Computed values

| crystal | space group | case | functional | remark | V/N [Å³/atom] | experiment |
|---|---|---|---|---|---|---|
| BaSrHf2O6 | I-42m | - | SevenNet-l3i5 (machine-learned potential) | - | 14.4 | - |
| orthorhombic CuNi2AuIn2 | Cmmm | +1.5% uniaxial strain along [001] | PET-OMAD-S (machine-learned potential) | - | 16.9 | - |
| tetragonal FePdMn2N | P4/mmm | - | MS-PBEl | doubtful | 12.2 | - |
| Ca3ZnO | Pm-3m | - | r²SCAN+rVV10 | - | 21.9 | - |
| orthorhombic ordered Ti3Te0.5S0.5 | Amm2 | Amm2 order with 67% unlike pairs | DFT-PBEsol | - | 16.3 | - |
| tetragonal CdSnZn2Te4 | I-4 | +1.5% biaxial strain in the (001) plane | PET-MAD-S 1.6 (machine-learned potential) | - | 34.2 | - |
| orthorhombic Cu2ZnGeS4 (copper zinc germanium sulfide) | Ama2 | - | DFT-PBEsol | - | 18.2 | - |
| Zr2VNi4Si4 | Imm2 | - | DFT (r2SCAN) | - | 13.5 | - |
| tetragonal Cs3TaSe4 | I-42m | - | MACE-MPA-0 (machine-learned potential) | - | 49.5 | - |
| orthorhombic MoNi3 | Pmmn | - | HSEsol | - | 11.1 | volume = 11.90 Å³/atom (diffraction) |
| Ce2N2Cl5 | Cmmm | - | PBEsol+D3(BJ)-ATM | - | 24.9 | - |
| rutile iridium oxide | - | - | DFT-PBEsol | - | 10.6 | volume = 10.68 Å³/atom (diffraction) |